Simulation summary

Calculations on Al4As2S3 (P-6m2) with PET-OMAD-S (machine-learned potential) yield a Hill shear modulus of 16.04 GPa, a Young's modulus (Voigt–Reuss–Hill average) of 45.03 GPa, a C11 of 149.8 GPa, a C12 of 73.11 GPa, a C13 of 29.96 GPa and a C33 of 141.7 GPa.
Calculations on MoW₃Ta (Fmm2, orthorhombic) with DFT (r2SCAN) yield an average volume per atom of 16.2 Å³/atom.
Calculations on the (0 0 1) Ti₂HfN₃ surface (Immm, orthorhombic) (4.6 Å film) with DFT-PBE yield a work function Φ of 3.43 eV.
With DFT-PBEsol, we obtain for the point defect Co(Fe) in FeLaSi (P4/nmm, tetragonal) (1 in 8) an average DOS within approximately ±0.4 eV of the Fermi level of 0.788 states/eV per atom.
With PET-MAD-S 1.6 (machine-learned potential), we obtain for the (0 1 0) Mo₂WNb surface (Cmm2, orthorhombic) (4.5 Å film) a surface energy per unit area of 2.81 J m⁻².
Calculations on the (111) surface of CaSr3 (Pm-3m) (13.6 Å film) with DFT-PBE yield a nearest-neighbor distance averaged over all atoms of 4.061 Å, a film thickness t from the outermost nuclear positions of 10.10 Å and a smallest interatomic separation of 4.030 Å.
With DFT (LDA), we obtain for a nanosheet of GaCuI₄ (C2/m, monoclinic) (1 layer) a formation energy of -0.58 eV/atom.
With PBE+D2, we obtain for gamma′-GaNi₃ an average DOS within approximately ±0.2 eV of the Fermi level of 0.929 states/eV per atom, an average v_F of 2.355 10⁵ m/s, a spin polarisation in the vicinity of the Fermi level of -39.33 % and a highest spin magnetic moment among all atomic sites of 0.261 Bohr magnetons.
With AM05, we obtain for the neutral point defect V(N) in rock-salt yttrium nitride (Fm-3m, cubic) (32-atom cell) a computed widest gap in the density of states around E_F of 0.253 eV and a computed energy gap between occupied and unoccupied states of 0.000 eV. Experiment gives undoped YN (Fm-3m) a band gap of 1.5 eV.
With DFT-PBE, we obtain for the point defect C(N) (site 5 of 6) in AlGa₂N₃ (P3m1, trigonal) (5.56% C) (remark: doubtful) a computed widest gap in the density of states around E_F of 1.878 eV. Measurements on AlGa2N3 (alloy, P63mc) find a band gap of 4.09 eV (film, photoluminescence peak).
Calculations on GeSiO₃ (R-3, rhombohedral) with rev-vdW-DF2 yield an average volume per atom of 12.4 Å³/atom.
With DFT-PBEsol, we obtain for the (1 1 0) CoMoSi surface (F-43m, cubic) (3.9 Å film) a magnetic moment of 0.10 Bohr magnetons per atom.
Calculations on the (11-20) Cd₂CaAs₂ surface (P-3m1, trigonal) (4.5 Å film) with DFT-PBE yield a computed smallest direct gap of 1.056 eV.
Calculations on the (11-20) TiBeCTe surface (R3m, rhombohedral) (8.4 Å film) with PET-MAD-S 1.6 (machine-learned potential) (remark: doubtful: the cells may differ in a second way, such as a distortion that only some of them made, so their differences needn't come from the stated change) yield a surface energy per unit area of -0.95 J m⁻².
With DFT (r2SCAN), we obtain for the point defect Si(Ge) in Al₂YGe₂ (P-3m1, trigonal) (1 in 12) a length of lattice vector a of 4.220 Å, a c-axis lattice parameter of 6.663 Å, an average nearest-neighbor distance at the 4-coordinate dopant site of 2.496 Å and a volumetric strain based on volume per atom of -0.213 %.
Calculations on the (0 1 0) calcium carbide-II surface (C2/c, monoclinic) (4.1 Å film) with DFT (LDA) yield an EA of 2.68 eV.
With PET-MAD-S 1.6 (machine-learned potential), we obtain for the (11-20) InSc₂ surface (P6₃/mmc, hexagonal) (5.1 Å film) a surface energy per unit area of 1.17 J m⁻².
With r2SCAN+D4, we obtain for the (1 1 0) potassium iodide surface (Pm-3m, cubic) (12.3 Å film) a computed band-gap energy of 3.75 eV. Measurements on bulk KI (Fm-3m) find a band gap of 6.3 eV.
With HSE06@PBE, we obtain for the (1 1 0) β-gallium nitride surface (9.6 Å film) a computed band-gap energy of 2.62 eV. Experimentally, bulk GaN (sphalerite, F-43m) has a band gap of 3.27 eV.
Calculations on TaNI (P3m1, trigonal) with PBE+D3(BJ) yield a formation energy of -0.41 eV/atom.
With DFT-PBEsol, we obtain for the (100) surface of LaCuOSe (P4/nmm) (6.0 Å film) a valence band maximum below the vacuum level of 3.35 eV.
Calculations on the (100) surface of BiSi2NbO8 (I-4m2) (3.4 Å film) with DFT-PBE yield a surface energy per unit area of 0.59 J m⁻².
With DFT-PBEsol, we obtain for the neutral point defect Hᵢ in Al₄N₃P (P-43m, cubic) (64-atom cell, from the pure elements) a defect formation energy of -0.23 eV.
Calculations on the (11-20) Al₂GaIn₂P₅ surface (R3m, rhombohedral) (4.0 Å film) with DFT-PBEsol yield a computed smallest direct gap of 2.077 eV.
Calculations on vanadium substituting for W in MoWSe₄ (P-6m2, hexagonal) (1 in 4) with DFT-PBE (remark: doubtful: the moment doesn't fit the electron count, so bands are partly filled on this k-mesh) yield a total magnetic moment per cell of 0.641 Bohr magnetons and a highest spin magnetic moment among all atomic sites of 0.436 Bohr magnetons.
Calculations on the (11-20) NiRu surface (R-3m, rhombohedral) (9.1 Å film) with DFT (r2SCAN) yield a work function Φ of 4.51 eV.
With DFT (r2SCAN), we obtain for silver selenide (Fm-3m, cubic) an average volume per atom of 21.8 Å³/atom. Experimentally, Ag2Se (P212121) has a volume of 19.86 Å³/atom (290 K, diffraction).
With PBE+D3(BJ), we obtain for Sn₂CuAu (Imm2, orthorhombic) an average DOS within approximately ±0.2 eV of the Fermi level of 0.308 states/eV per atom.
With rev-vdW-DF2, we obtain for GaAl5As6 (Cm) (remark: doubtful: it includes the strain energy of another functional's geometry) a formation energy of -0.46 eV/atom.
Calculations on a neutral O vacancy in HfSiO4 (I41/amd) (36-atom cell, from the pure elements) with DFT (LDA) (remark: doubtful: it includes the strain energy of another functional's geometry) yield a defect formation energy of 6.52 eV.
With DFT-PBE, we obtain for the (11-20) sodium yttrium chloride surface (R-3, rhombohedral) (3.5 Å film) a computed band-gap energy of 4.30 eV.
With DFT-PBE, we obtain for the point defect La(Zr) in m-zirconium dioxide (1 in 8) a total magnetic moment per cell of 1 Bohr magnetons and a highest spin magnetic moment among all atomic sites of 0.162 Bohr magnetons.